With HSE06, we obtain for CdZn3O4 (P-4m2) a calculated direct band gap of 1.812 eV and a median optical transition energy E_med of 9.290 eV. Experimentally, CdZn3O4 (alloy, P63mc) has a band gap of 2.46 eV (film, near-band-edge luminescence).
Calculations on C8H6N2O2Se4 (P-1) (1.5 GPa) with r2SCAN+D3(BJ) yield a calculated direct band gap of 0.630 eV.
Calculations on Al2Ga3InAs2Sb4 (P1) (P1 atomic arrangement with 36% mixed pairs) with PET-MAD-S 1.6 (machine-learned potential) yield a formation energy from the elements of -0.30 eV per atom.
Calculations on ZrCo5 (F-43m) with WC (remark: doubtful: it includes the strain energy of another functional's geometry) yield a formation energy from the elements of -0.16 eV per atom.
With LDA, we obtain for C2H10BN (P21/c) (remark: doubtful) a directionally averaged hole effective mass (harmonic mean) of 2.493 mₑ.
Calculations on Eu2Cs2PAs (P4mm) (keeping the Cs2Ca2PAs lattice) with HSE06 yield a largest atomic spin magnetic moment of 6.721 Bohr magnetons.
With r2SCAN, we obtain for Pb3CdSSe3 (Amm2) (ordered Amm2 structure) a median optical transition energy E_med of 3.204 eV.
Calculations on CBrN (Pmmn) (+1.6% biaxial strain in the (010) plane) with rVV10 yield an atomic volume of 21.7 Å³ per atom.
Calculations on L12 Sn3La with PBEsol yield an average DOS within approximately ±0.2 eV of the Fermi level of 0.653 states/eV per atom, an average Fermi velocity of 6.268 10⁵ m/s, an arithmetic mean of the Voigt and Reuss shear moduli of 32.13 GPa, a Young's modulus E in the Hill approximation of 82.43 GPa, an elastic modulus C11 of 92.62 GPa and an elastic modulus C12 of 48.44 GPa. When it is measured, the Young's modulus is 64 GPa (nanoindentation), the C11 is 70.5 GPa (295 K, inelastic neutron scattering) and the C12 is 42 GPa (295 K, inelastic neutron scattering).
With GLLB-SC, we obtain for SnS2O8 (C2/m) (2 GPa) a calculated energy band gap of 5.67 eV.
With PBEsol, we obtain for Ir2RuTi (P4/mmm) (remark: without LO-TO splitting) an ω_max(Γ) of 228 1/cm.
Calculations on CoRu3Hf4 (Pmmm) with PBEsol yield a longest Co bond length in the first coordination shell of 2.758 Å.